Crystal & Space group & Case & measured & Functional & Calculated smallest direct gap [eV] \\
\hline
AlB2P3 & P3m1 & +1% uniaxial strain along [0001], other dimensions held & - & HSE06@PBE & 2.263 \\
ordered Zr$_{0.5}$Ti$_{0.5}$O$_{2}$ & I-4m2, no. 119 & - & Zr0.5Ti0.5O2 (alloy, Pbcn): band gap = 3.65 eV (diffuse reflectance at room temperature) & HSEsol & 4.050 \\